r2SCAN meta-GGA predicts that MoSi$_{6}$TaV [P2] (under biaxial strain of +1.2% in the (001) plane) has a density of states within about 0.2 eV of the Fermi level of 0.395 states/eV per atom.

PET-OMat-S (machine-learned potential) predicts that KLaMg2O4 [P4/mmm] (-3% biaxial strain in the (001) plane) has a volume of 14 Å³/atom.

GGA-PBE predicts that C$_{3}$Ge$_{2}$NbSi$_{4}$ [P3m1] has a density of states within about 0.2 eV of the Fermi level of 0.382 states/eV per atom.

GGA-PBEsol predicts that Pd3Pt3Si2 [Pmmm] (on the lattice of Pd3Ni3Si2) has a density of states within about 0.2 eV of the Fermi level of 0.253 states/eV per atom.

GW (G0W0 from PBE) predicts that AlN [F-43m] (+1.6% biaxial strain in the (110) plane) has a calculated smallest direct gap of 5.219 eV. Measurements on AlN (F-43m) find a smallest direct gap of 5.93 eV (film, spectroscopic ellipsometry).

GGA-PBEsol gives AgCsO [I4/mmm] (initial space group I4/mmm) a formation energy of -0.8 eV/atom.

r2SCAN meta-GGA gives NaYF4 [R-3m] (on the lattice of NaInF4) a calculated band gap of 8.1 eV.

r2SCAN meta-GGA gives HfTi4N5 [I4/m] (on the lattice of HfZr4N5) a density of states within about 0.2 eV of the Fermi level of 0.561 states/eV per atom.

SevenNet-l3i5 (machine-learned potential) predicts that CHf$_{5}$N$_{4}$ [R$\bar{3}$m] has a bulk modulus of 256 GPa.

PBE+U gives Ag4MnAuO5 [Cmcm] a formation energy of -0.7 eV/atom.

PET-MAD-S 1.6 (machine-learned potential) gives delta-AuSn [P6$_{3}$/mmc] (under biaxial strain of -3% in the (11$\bar{2}$0) plane) (remark: without LO-TO splitting) a highest zone-center phonon of 186 cm-1.

r²SCAN+D3(BJ) gives InS (indium(II) sulfide) [C2/m] a calculated band gap of 1.1 eV. Experimentally, InS (Pnnm) has a band gap of 1.9 eV (single crystal, 300 K, optical measurements).